According to DFT (PBE), ordered TaAs0.75P0.25 in C2 has a K0 of 183 GPa.

According to DFT (PBEsol), bcc tantalum has a K0 of 208 GPa. In experiments on it, the bulk modulus is 200 GPa.